[DFT (PBEsol)] Cd₂SeS in P4̄m2, #115: conduction-band effective mass = 0.08 m_0
[PET-OMAD-S (machine-learned potential)] MoWS₄ in P6̄m2, #187 (remark: doubtful: it includes the strain energy of another functional's geometry): formation energy per atom = -0.94 eV atom⁻¹
[DFT (PBEsol)] SrBaZr2O6 in P4/mmm, +1.5% uniaxial strain along [100]: strain energy per atom = 2.736 meV/atom, uniaxial stress (tension positive) = 4.200 GPa
[HSE06@PBE] Cd₃Mg₃S₅Se in P3m1, #156: calculated energy band gap = 2.07 eV
[HSE03] ZrSnS₂Se₂, 2D sheet, using the SnPtS₂Se₂ cell parameters: electron affinity χ = 6.02 eV
[DFT (r2SCAN)] NiCo₃SiGe in Pm, #6 (remark: doubtful: it includes the strain energy of another functional's geometry): formation energy per atom = -0.21 eV atom⁻¹
[DFT (PBE)] K5LiSe3 in P-62m, at 1 GPa: a-axis length = 8.634 Å, lattice parameter c = 4.686 Å, theoretical density = 2.412 g/cm^3, mean nearest-neighbour (NN) spacing = 2.912 Å, shortest Se–X distance (X in the first shell) = 2.481 Å, maximum distance from Se to its first-shell neighbors = 2.481 Å
[rVV10] NbFeTe₂Se₂ in P6̄m2, #187: bulk elastic modulus = 39 GPa
[DFT (r2SCAN)] TiSi₂C₂Sn in Imm2, #44 (remark: doubtful: it includes the strain energy of another functional's geometry): formation energy per atom = 0.17 eV atom⁻¹
[SCAN] face-centered cubic Ni, uniaxial strain ∥ [001]: +0.8%: magnetic moment = 0.74 μB per atom; vs expt.: unstrained Ni (Fm-3m): saturation moment per atom 0.62 μB (experimental value quoted from the CRC Handbook)
[DFT (PBEsol)] SnPbZr2O6 in Pmm2: hole conductivity effective mass (directional harmonic mean) = 0.523 m_0
[r2SCAN+rVV10] CdI2-type FeBr2 in P-3m1: cell volume per atom = 24.5 Å³/atom; vs expt.: volume 25.63 Å³/atom (293 K, diffraction)
[rVV10] pyrite-type PdSe₂, cubic FeS2 (pyrite) type input geometry: relative total energy (Pbca phase taken as zero) = 0.000 meV/atom, Poisson's ratio (Voigt–Reuss–Hill average) = 0.404, isotropic aggregate VP = 3.905 km s⁻¹, polycrystalline transverse sound velocity = 1.570 km s⁻¹, Debye temperature derived from elastic moduli = 191.3 K
[DFT (PBEsol)] Nb₂TiHfN₄ in P2/m, #10, uniaxial strain ∥ [001]: -0.5%: calculated energy band gap = 0.00 eV
[HSE06@PBE] AlB₅N₆ in P3m1, #156, uniaxial ε_[11̄00] = +2%, ε⊥ = 0: calculated Eg^dir = 6.194 eV
[DFT (PBEsol)] CdPbGeS₄ in I4̄, #82: formation energy per atom = -0.42 eV atom⁻¹
[DFT (r2SCAN)] HgMgSeTe in R3m, #160, uniaxial strain ∥ [11̄00]: -4.5%: strain energy per atom = 8.334 meV/atom, uniaxial stress (tension positive) = -1.789 GPa
[DFT (r2SCAN)] Mo₄Ti₈CN₃ in P3̄m1, #164, using the Zr₈Mo₄CN₃ cell parameters: mean nearest-neighbour (NN) spacing = 2.405 Å, average nearest-neighbor distance at the 3-coordinate Ti site = 2.183 Å
[PBE+D2] zinc-blende SiGe (remark: doubtful: it includes the strain energy of another functional's geometry): formation energy per atom = 0.02 eV atom⁻¹
[DFT (r2SCAN)] Co₇PrO₁₂ in Immm, #71 (remark: 4f levels left out): calculated band gap on the k-point mesh, which may exceed the true gap (0 if below 0.1 eV) = 0.56 eV
[DFT (r2SCAN)] Ge3Si5 in Amm2, -2% biaxial strain in the (100) plane: hole conductivity effective mass (directional harmonic mean) = 0.189 m_0
[DFT (PBEsol)] wurtzite MgTe in P63mc, +4.5% biaxial strain in the (10-10) plane: cell volume per atom = 34.8 Å³/atom; vs expt.: unstrained MgTe (P63mc): volume 32.42 Å³/atom (diffraction)
[PET-MAD-S 1.6+D3(BJ) (machine-learned potential)] ZrHfBr₈ in P2, #3 (remark: without LO-TO splitting): top zone-centre optical mode = 278 cm-1
[MACE-MPA-0+D3(BJ) (machine-learned potential)] ZrHfS₃Se in P3m1, #156, under biaxial strain of +2.4% in the (0001) plane: cell volume per atom = 23.3 Å³/atom